According to r2SCAN+D4, rhombohedral BiI3 has a lowest optical vibration at Γ of 34 cm⁻¹, a highest vibration at Γ, with the longitudinal shift of 149 cm⁻¹ and a least principal static permittivity of 5.74.
According to r2SCAN+rVV10, Li2CaGe2Te4 in R-3m, #166 has a lowest optical vibration at Γ of 33 cm⁻¹, a highest vibration at Γ, with the longitudinal shift of 343 cm⁻¹ and a mean frequency of the polar vibrations of 40 cm⁻¹.
According to r2SCAN+D4, Li13I17 in Fmm2, #42 has a lowest optical vibration at Γ of 10 cm⁻¹ and a highest vibration at Γ, with the longitudinal shift of 409 cm⁻¹.
According to r²SCAN, Mn3ScO6 in Ia-3, #206 has a lowest optical vibration at Γ of 125 cm⁻¹.
According to GGA-PBEsol, ScZr4Ru3 in P4/mmm has a lowest optical vibration at Γ of 59 cm⁻¹, a highest vibration at Γ, without the longitudinal shift of 252 cm⁻¹ and a frequency of Sc in step with its own copies of 169 cm⁻¹.
According to r2SCAN+U, CoTiTa2O8 in Cmmm has a lowest optical vibration at Γ of 34 cm⁻¹.
According to r2SCAN+U, FeTi2TaO8 in Cmmm, #65 has a lowest optical vibration at Γ of 88 cm⁻¹.
At the LDA level, MoS2 in P6_3/mmc, #194 shows a lowest optical vibration at Γ of 35 cm⁻¹ and a highest vibration at Γ, without the longitudinal shift of 475 cm⁻¹. In experiments on it, the highest zone-centre phonon is 470 cm⁻¹ (300 K, infrared reflectivity).
At the r2SCAN+U level, CuCrO4 in Cmcm, #63 shows a lowest optical vibration at Γ of 103 cm⁻¹.
At the r2SCAN+U level, CaCoTi2O6 in R3, #146 shows a lowest optical vibration at Γ of 164 cm⁻¹.
At the r2SCAN+U level, LiNiO2 in Pmmn shows a lowest optical vibration at Γ of 205 cm⁻¹.
At the r²SCAN level, Gd3NbO7 in Ama2, #40 shows a lowest optical vibration at Γ of 46 cm⁻¹.
At the r2SCAN+U level, triclinic perovskite BiNiO3 shows a lowest optical vibration at Γ of 73 cm⁻¹.
At the GGA-PBEsol level, Lu5YN4 in R-3m shows a lowest optical vibration at Γ of 28 cm⁻¹, a highest vibration at Γ, without the longitudinal shift of 549 cm⁻¹ and a frequency of Y in step with its own copies of 67 cm⁻¹.
According to r2SCAN+rVV10, RbTiO(NO3)3 in P21 has a lowest optical vibration at Γ of 43 cm⁻¹ and a highest vibration at Γ, with the longitudinal shift of 1638 cm⁻¹.
At the r2SCAN+rVV10 level, SbSe2 in P-3m1, #164 shows a lowest optical vibration at Γ of 118 cm⁻¹ and a highest vibration at Γ, without the longitudinal shift of 244 cm⁻¹.
According to r2SCAN+U, FeV3O8 in P1, #1 has a lowest optical vibration at Γ of 137 cm⁻¹.
At the r2SCAN+D4 level, LiBiI4 in P2/m, #10 shows a lowest optical vibration at Γ of 41 cm⁻¹, a highest vibration at Γ, with the longitudinal shift of 245 cm⁻¹ and a least principal static permittivity of 5.34.
According to r2SCAN+rVV10, Ba7Bi8O24 in R32, #155 has a lowest optical vibration at Γ of -272 cm⁻¹ and a highest vibration at Γ, without the longitudinal shift of 524 cm⁻¹.
At the r2SCAN+rVV10 level, α-GeTe in R3m, #160 shows a lowest optical vibration at Γ of 96 cm⁻¹, a highest vibration at Γ, with the longitudinal shift of 168 cm⁻¹ and a mean frequency of the polar vibrations of 98 cm⁻¹.
At the r2SCAN+U level, CaBiFeTiO6 in R3, #146 shows a lowest optical vibration at Γ of 109 cm⁻¹.
At the r2SCAN+U level, Na14Cu7Ti5Sn2O28 in C2/m, #12 shows a lowest optical vibration at Γ of 92 cm⁻¹.
According to r²SCAN, NiTi2O5 in C2/c, #15 has a lowest optical vibration at Γ of 140 cm⁻¹.
According to r2SCAN+rVV10, InGe2P in Pmn2_1, #31 has a lowest optical vibration at Γ of 61 cm⁻¹, a highest vibration at Γ, with the longitudinal shift of 371 cm⁻¹ and a polar coupling factor 1/ε∞ − 1/ε0 of 0.0081.
According to r2SCAN+U, Nb2VO4 in Pnnm has a lowest optical vibration at Γ of 87 cm⁻¹.
According to r2SCAN+rVV10, WMoS4 in P-6m2, #187 has a lowest optical vibration at Γ of 28 cm⁻¹, a highest vibration at Γ, with the longitudinal shift of 473 cm⁻¹ and a largest principal static permittivity of 14.1.
At the r2SCAN+rVV10 level, InGeSiP in Pmn2_1, #31 shows a lowest optical vibration at Γ of 62 cm⁻¹, a highest vibration at Γ, with the longitudinal shift of 469 cm⁻¹ and a polar coupling factor 1/ε∞ − 1/ε0 of 0.0102.
According to r2SCAN+U, CaCo3Ti4O12 in Im-3, #204 has a lowest optical vibration at Γ of -52 cm⁻¹.
At the r2SCAN+U level, Gd2CuO4 in I4/mmm, #139 shows a lowest optical vibration at Γ of 112 cm⁻¹.
According to r²SCAN, NiCo2Te4 in Fd-3m, #227 has a lowest optical vibration at Γ of 97 cm⁻¹ and a highest vibration at Γ, without the longitudinal shift of 245 cm⁻¹.
At the r²SCAN level, Gd2Si2O7 in P2_1/c, #14 shows a lowest optical vibration at Γ of 53 cm⁻¹.
According to r2SCAN+U, MoPO4 in Cmcm, #63 has a lowest optical vibration at Γ of 161 cm⁻¹.